BLYP run on Sr₄SbCl₅ (space group Immm, No. 71) finished: volume = 35.3 Å³ per atom
DFT-HSE06 run on Mo₃Co₃Al₂ (space group R32, No. 155) finished: volume = 13.0 Å³ per atom
DFT-HSE06 run on La₃GaO (space group Pm3̄m, No. 221) finished: volume = 25.0 Å³ per atom
WC run on CaAl₂Te₄ (space group P4/nbm, No. 125), under biaxial strain of +0.5% in the (001) plane finished: volume = 30.5 Å³ per atom
DFT-PBEsol run on Pb2SnS3 (space group Imm2) finished: volume = 25.1 Å³ per atom
rev-vdW-DF2 run on 2H-TaS₂, under biaxial strain of -1.5% in the (0001) plane finished: volume = 18.5 Å³ per atom; vs measured: unstrained TaS2 (P63/mmc): volume 19.18 Å³/atom (diffraction)
mBEEF run on Zr2N (space group I41/amd), +1.5% biaxial strain in the (001) plane finished: volume = 16.5 Å³ per atom
PET-OMAD-S (machine-learned potential) run on Ta5Sn (space group Cmmm) finished: volume = 18.1 Å³ per atom
DFT-r2SCAN run on CaMgZn₂Bi₂N₆ (space group P1, No. 1) finished: volume = 14.9 Å³ per atom
DFT-PBEsol run on LaYAg₂ (space group P4/mmm, No. 123) finished: volume = 24.6 Å³ per atom
DFT-r2SCAN run on ordered Mg₀.₅Cd₀.₅Te (space group I4̄2d, No. 122) finished: volume = 34.5 Å³ per atom
MACE-MPA-0 (machine-learned potential) run on Ca3In2O6 (space group I4/mmm) finished: volume = 15.2 Å³ per atom
MACE-MPA-0 (machine-learned potential) run on Zr₄AsC₂S (space group P6̄m2, No. 187) finished: volume = 16.0 Å³ per atom
SevenNet-0 (machine-learned potential) run on Ti₄RhAu₃ (space group I4/mmm, No. 139) finished: volume = 16.7 Å³ per atom
rVV10 run on BaSrTeBr₂ (space group P2/m, No. 10) finished: volume = 39.2 Å³ per atom
DFT-r2SCAN run on Ta3NbW2Ru2 (space group Pmm2) finished: volume = 16.3 Å³ per atom
DFT-PBEsol run on Ga₂Al₂N₃As (space group Pmm2, No. 25) finished: volume = 13.3 Å³ per atom
DFT-PBEsol run on CaYSbS (space group R3m) finished: volume = 25.6 Å³ per atom
DFT-r2SCAN run on Sr2AuCu (space group Fm-3m) finished: volume = 27.0 Å³ per atom
optB86b-vdW run on HfRuFeAl (space group F-43m) finished: volume = 14.4 Å³ per atom
r2SCAN+SOC run on La2GaGe3 (space group C2) finished: volume = 23.8 Å³ per atom
DFT-PBEsol run on InGaAlN₃ (space group P3m1, No. 156) finished: volume = 12.4 Å³ per atom
HSE06+D3 run on Mo₂WSe₆ (space group Cm, No. 8), at 0.5 GPa finished: volume = 19.9 Å³ per atom
DFT-r2SCAN run on Au₂AgIn₂Sn (space group P4̄m2, No. 115), under biaxial strain of -1.5% in the (001) plane finished: volume = 23.0 Å³ per atom